DFT (r2SCAN) gives CaCu2Sn2 in #129 a formation energy of -0.3 eV per atom. DFT (r2SCAN) gives CsCu3TiSe4 in #11 a density of 5.08 g/cm³, an energy above competing phases of -15 meV/atom and a cohesive energy of 3.90 eV/atom. r²SCAN+rVV10 predicts that CsPbCl3 in #11 has a calculated band gap of 3.5 eV. r²SCAN+U predicts that NaTiF3 in #70 has a volume of 14 Å³ per atom. DFT (r2SCAN) gives Ta3Co2Ni4Ga3 in #139 a shear modulus of 72 GPa and a Young's modulus of 194 GPa. DFT (r2SCAN) predicts that Na2LiNiH6 in #225 has a density of 2.23 g/cm³, an energy above competing phases of 41 meV/atom, a cohesive energy of 2.49 eV/atom and a states at Fermi level of 0.11 per eV per atom. r²SCAN+U gives CsFeF4 in #127 a formation energy of -2.8 eV per atom. DFT (PBE) predicts that La3Al4B12 in I4/mmm has a bulk modulus of 127 GPa. r²SCAN+rVV10 gives Ga2I3 in P21/c a volume of 37 Å³ per atom. Measurements on it find a volume of 37.40 Å³/atom (diffraction). hybrid DFT (HSE06) gives BeZrN2 in #156 a calculated least direct gap of 3.61 eV. DFT (PBE) predicts that Ta2RuRhSb2 in I-42d has a magnetic moment of 0.0 μB per atom. DFT (PBE) gives Li2(N3)Cl in #11 a formation energy of -0.7 eV per atom. r²SCAN+D3 predicts that La2IrI2 in R-3m has a magnetic moment of 0.0 μB per atom. hybrid DFT (HSE06) gives Rb2SnO3 in Cmcm a calculated band gap of 4.0 eV. DFT (r2SCAN) predicts that Ta3Ni4Bi2 in I4/mmm has a formation energy of -0.1 eV per atom. DFT (r2SCAN) gives Eu2RhH4 in #139 a largest atomic moment of 6.52 μB, a magnetisation of 1.76 T, a size of the spin polarisation at Fermi level of 86 % and a lead of parallel spins over the best other order of 14 meV per magnetic atom. DFT (r2SCAN) predicts that CaNb4Fe8 in P6/mmm has a magnetic moment of 0.0 μB per atom. DFT (r2SCAN) gives ThFe3Al2 in #65 a volume of 17 Å³ per atom. DFT (r2SCAN) gives NiMn(PO4)2 in #12 a density of 4.12 g/cm³ and an energy above competing phases of 14 meV/atom. DFT (PBE) predicts that Sc3SnB4 in P-6m2 has a shear modulus of 108 GPa and a Young's modulus of 256 GPa. DFT (r2SCAN) predicts that CaLu2Ag2S5 in #8 has a calculated band gap of 1.8 eV. DFT (r2SCAN) predicts that CuNiCl4 in #82 has a density of 2.98 g/cm³ and a cohesive energy of 3.03 eV/atom. r²SCAN+U gives Cr2MoO6 in P42/mnm a spin polarisation of a current along its best direction of 0.0 %, a largest altermagnetic splitting of 0.00 eV, a mean altermagnetic splitting of 0.000 eV and a lead of the best altermagnetic order over the best other of -21.1 meV per magnetic atom. hybrid DFT (HSE06) gives Ni4Mn5F18 in P321 a formation energy of -2.7 eV per atom.